Simulation summary

## TaNbCo3Ga (P-6m2), ε_[0001] = -0.8%, uniaxial
PET-OMat-S (machine-learned potential) results
cell volume per atom: 13.2 Å³ per atom

## Ru11Mo (Pmm2), +3% uniaxial strain along [100]
GFN1-xTB (tight binding) results
cell volume per atom: 14.7 Å³ per atom

## B2NP (R3m)
DFT-LDA results
cell volume per atom: 8.5 Å³ per atom

## HfZr3O8 (P-4m2), ε_[001] = -2%, uniaxial
PET-MAD-S 1.6 (machine-learned potential) results
cell volume per atom: 11.1 Å³ per atom

## Ni4Hg3Si3 (Pm)
SevenNet-0 (machine-learned potential) results
remark: doubtful: it relaxed to a cell whose proportions differ from the given one's by over 8%
cell volume per atom: 16.0 Å³ per atom

## GaAlN2 (Cm)
DFT-LDA results
cell volume per atom: 10.6 Å³ per atom

## hexagonal BaVS3 (P63/mmc)
PET-OMat-S (machine-learned potential) results
cell volume per atom: 22.4 Å³ per atom
experiment: volume 22.06 Å³/atom (diffraction)

## Ti3Al5 (Pmmm), -1% uniaxial strain along [100]
SevenNet-l3i5 (machine-learned potential) results
cell volume per atom: 16.0 Å³ per atom